First-principles data

We ran PBEsol+D3(BJ) on orthorhombic AlGa3N2P2 (Cmm2, orthorhombic) (under biaxial strain of +2.4% in the (001) plane) and found that its strain energy Es is 8.977 meV per atom and its average in-plane stress (tensile positive) is 3.827 GPa. We ran PBEsol on tetragonal InNaO (P4/mmm, tetragonal) (under biaxial strain of -1% in the (001) plane) and found that its V/N is 16.3 A^3/atom. When cubic BaFeO3 (Pm-3m, cubic) is calculated with r2SCAN, the D(E) averaged from about 0.2 eV below to about 0.2 eV above EF is 0.119 states/eV per atom, the spin polarization P close to the Fermi level is 81.16 % and the highest spin moment of any atom is 3.288 Bohr magnetons. When orthorhombic CaNb2O6Ta (Amm2, orthorhombic) (under biaxial strain of -1.5% in the (100) plane) is calculated with CHGNet 0.3.0 (machine-learned potential), the V/N is 11.9 A^3/atom. When monoclinic O6SiTi2 (C2, monoclinic) (-3% uniaxial deformation along [001]) is calculated with rigid-ion Morse (force field), the V/N is 16.1 A^3/atom. When ScGe2TaO6 (Amm2) is calculated with TPSS, the directionally averaged hole effective mass (harmonic mean) is 0.812 mₑ. When orthorhombic LaSnZn (Ima2, orthorhombic) is calculated with AM05, the calculated VBM–CBM gap is 0.00 eV. Experiment gives unstrained CoCr2O4 (normal cubic spinel, Fd-3m) a saturation moment per atom of 0.01143 μB (single crystal, magnetometry). We ran r2SCAN on cubic CoCr2O4 (F-43m, cubic) (under biaxial strain of -0.75% in the (111) plane) and found that its net magnetic moment μ is 0.86 Bohr magnetons per atom.